First-principles data

Formula; Space group; Method; Remark; E_f [eV atom⁻¹]; measured
CoPd₂NiGe₄; Pm, No. 6; LDA; -; -0.40; -
La₃Ti₂ScO₉; P4/mmm, No. 123; r2SCAN; doubtful: it includes the strain energy of another functional's geometry; -3.53; -
NaCuTiN₂; P4̄m2, No. 115; RPBE; doubtful: it includes the strain energy of another functional's geometry; -0.45; -
CdHgSeTe; P3m1; SevenNet-0 (machine-learned potential); -; -0.35; -
GaAlSe₃; Cm, No. 8; PBE+D3(BJ); doubtful: it includes the strain energy of another functional's geometry; -0.63; -
BiInGa2O6; P-3m1; PBE; -; -1.46; -
TiTaSi2; Immm; PBE; doubtful: it includes the strain energy of another functional's geometry; -0.39; -
hexagonal Mg2Ni; P6222; PET-OMat-S (machine-learned potential); -; -0.17; formation enthalpy = -39.7 kJ/mol (by calorimetry)
Sc₂CH₂; I4̄m2, No. 119; PET-OMat-S (machine-learned potential); -; -0.27; -
Li2TaAsO6; R3; LDA; doubtful: it includes the strain energy of another functional's geometry; -2.50; -
Sr2HgOsO6; Fm-3m; AM05; doubtful: it includes the strain energy of another functional's geometry; -1.64; -
Fe2CoGa; Fm-3m; MACE-MPA-0 (machine-learned potential); -; -0.05; -
Ga₃AlB₂P₆; P6̄m2, No. 187; LDA; doubtful: it includes the strain energy of another functional's geometry; 0.34; -
HgZn₂S₃; P6₃mc, No. 186; PBE; -; -0.54; -
K₂VCrF₈; P2/c, No. 13; PBE+U; -; -3.16; -
PbCdSe₂; R3̄m, No. 166; SevenNet-0 (machine-learned potential); -; -0.52; -
TiGe₃C₄; P3m1, No. 156; PBE; doubtful: it includes the strain energy of another functional's geometry; 0.35; -
Hf₂ZrO₆; Immm, No. 71; PBE; -; -3.45; -
KNbS₃; R3m, No. 160; MACE-MPA-0+D3(BJ) (machine-learned potential); -; -1.06; -
Sr2ScTaO6; Amm2; SevenNet-l3i5 (machine-learned potential); -; -3.14; -
Ta₂WSi₆; C222, No. 21; optB88-vdW; doubtful: it includes the strain energy of another functional's geometry; -0.27; -
Cr₆CoCu; P6̄m2, No. 187; PBE; -; 0.29; -
Sb₃B₅N₈; P3m1, No. 156; LDA; doubtful: it includes the strain energy of another functional's geometry; -0.01; -
YGaN2; P4/mmm; SevenNet-0 (machine-learned potential); -; -0.82; -
CdHg5Te6; C2; PW91; doubtful: it includes the strain energy of another functional's geometry; -0.15; -
ordered Sc₀.₈In₀.₂N; R3̄m, No. 166; PBE; -; -1.46; -
Ga₆AlSb₇; Cm, No. 8; SCAN; doubtful: it includes the strain energy of another functional's geometry; -0.15; -
TaN; P6₃mc, No. 186; r2SCAN; -; -0.90; TaN (phase not stated): formation enthalpy = -58.2 kcal/mol (298 K)
zinc-blende AlN; -; MACE-MPA-0 (machine-learned potential); -; -1.45; AlN (wurtzite, P63mc): formation enthalpy = -318.4 kJ/mol, or -1.65 eV/atom (300 K)
Pb₄C₃Ge; R3m, No. 160; LDA; -; 1.32; -
Sn₂PbSi; R3m, No. 160; revTPSS; doubtful: it includes the strain energy of another functional's geometry; 0.29; -
LiB; P6₃/mmc, No. 194; PBEsol; -; -0.13; -